Computed values

[r2SCAN+U+rVV10] Fe3O4(OH)·2H2O (space group #9): bulk modulus = 115 GPa
[r2SCAN meta-GGA] CrB (space group Cmcm): bulk modulus = 285 GPa; vs observed: bulk modulus 269 GPa (powder, X-ray diffraction under hydrostatic compression)
[r2SCAN meta-GGA] MoFe3Al6Si2 (space group P4/mmm): bulk modulus = 143 GPa
[r2SCAN+rVV10] CrTeI (space group #160): bulk modulus = 26 GPa